Calculated properties

GeCSi6 (#6), -3% biaxial strain in the (001) plane / PBE / a-axis length 5.918 Å / cell length b 3.553 Å / lattice parameter c 6.569 Å / ρ_calc 3.043 g/cm^3 / mean NN distance 2.137 Å / shortest Ge nearest-neighbour distance 2.076 Å
ordered Ta0.5Nb0.5SSe, ultrathin sheet, +1% uniaxial strain along a shortest lattice vector / PBEsol / a-axis length 3.412 Å / cell length b 5.833 Å / mean NN distance 2.498 Å / height difference Δz between the highest and lowest atoms 3.385 Å / shortest Ta nearest-neighbour distance 2.449 Å / d_max from Ta to its first coordination shell 2.587 Å
SnNiCuAg (#216) / PBE / a-axis length 6.297 Å / ρ_calc 9.281 g/cm^3 / mean NN distance 2.727 Å
SnZnCdO4 (#74) / PBEsol / a-axis length 6.259 Å / cell length b 6.400 Å / lattice parameter c 8.862 Å / ρ_calc 6.745 g/cm^3 / mean NN distance 2.036 Å
ordered Ta0.25Nb0.75C (#187), +1.6% biaxial strain in the (0001) plane / PBE / a-axis length 3.765 Å / lattice parameter c 8.828 Å / ρ_calc 7.777 g/cm^3 / mean NN distance 2.174 Å / shortest Ta nearest-neighbour distance 2.174 Å / d_max from Ta to its first coordination shell 2.199 Å
ordered Si0.5Sn0.5 (#166) / LDA / a-axis length 4.212 Å / lattice parameter c 20.55 Å / ρ_calc 4.633 g/cm^3 / mean NN distance 2.456 Å
InSb (#123), at 0.5 GPa / PBEsol / a-axis length 3.050 Å / lattice parameter c 5.978 Å / ρ_calc 7.065 g/cm^3 / mean NN distance 2.989 Å / shortest In nearest-neighbour distance 2.989 Å / d_max from In to its first coordination shell 3.050 Å; vs lab value: InSb (F-43m) at ambient pressure: density = 5.76 g/cm³ (solid at its melting point)
LuCoSi (Pnma) / PBE / a-axis length 6.668 Å / cell length b 4.097 Å / lattice parameter c 6.972 Å
hexagonal LaCl3, -1.6% biaxial strain in the (0001) plane / PBEsol / a-axis length 7.308 Å / lattice parameter c 4.371 Å / ρ_calc 4.029 g/cm^3 / mean NN distance 2.891 Å / shortest Cl nearest-neighbour distance 2.891 Å / d_max from Cl to its first coordination shell 2.925 Å; vs lab value: unstrained LaCl3 (P63/m): density = 3.84 g/cm³ (given as specific gravity); unstrained LaCl3 (hexagonal, P63/m): a = 7.483, c = 4.364 Å
LaNiHgSi (Cmmm), -1% biaxial strain in the (001) plane / PBE / a-axis length 4.195 Å / cell length b 17.66 Å / lattice parameter c 4.457 Å / ρ_calc 8.576 g/cm^3 / mean NN distance 2.583 Å / shortest Si nearest-neighbour distance 2.219 Å
WSeTe, ultrathin sheet / PBE / a-axis length 3.440 Å / mean NN distance 2.622 Å / height difference Δz between the highest and lowest atoms 3.506 Å / shortest W nearest-neighbour distance 2.565 Å / d_max from W to its first coordination shell 2.737 Å
chalcopyrite CuInSe2 (I-42d), at 4 GPa / PBEsol / a-axis length 5.659 Å / lattice parameter c 11.41 Å / ρ_calc 6.116 g/cm^3 / mean NN distance 2.405 Å / shortest Cu nearest-neighbour distance 2.348 Å / d_max from Cu to its first coordination shell 2.348 Å; vs lab value: CuInSe2 (I-42d) at ambient pressure: a = 5.77, c = 11.55 Å (experimental value quoted from Hahn et al.); CuInSe2 (chalcopyrite, I-42d) at ambient pressure: density = 5.77 g/cm³
PbSnSSe (#156) / PBEsol / a-axis length 4.057 Å / lattice parameter c 7.497 Å / ρ_calc 6.791 g/cm^3 / mean NN distance 2.848 Å
NaCl-type BaO, at 2 GPa / r2SCAN / a-axis length 5.537 Å / ρ_calc 6.000 g/cm^3 / mean NN distance 2.768 Å / shortest Ba nearest-neighbour distance 2.768 Å / d_max from Ba to its first coordination shell 2.768 Å / relative volume variation -2.490 %; vs lab value: BaO (halite type, Fm-3m) at ambient pressure: density = 6.02 g/cm³; BaO (rock salt, Fm-3m) at ambient pressure: a = 5.53 Å
NiCo2Ru2Si10 (#160), +3% biaxial strain in the (0001) plane / r2SCAN / a-axis length 3.887 Å / lattice parameter c 47.95 Å / ρ_calc 5.238 g/cm^3 / mean NN distance 2.344 Å / shortest Si nearest-neighbour distance 2.256 Å / d_max from Si to its first coordination shell 2.763 Å
CdZn3S2Te2 (Cmm2), +1% uniaxial strain along [001] / r2SCAN / a-axis length 8.246 Å / cell length b 8.345 Å / lattice parameter c 5.891 Å / ρ_calc 5.144 g/cm^3 / mean NN distance 2.472 Å / shortest S nearest-neighbour distance 2.387 Å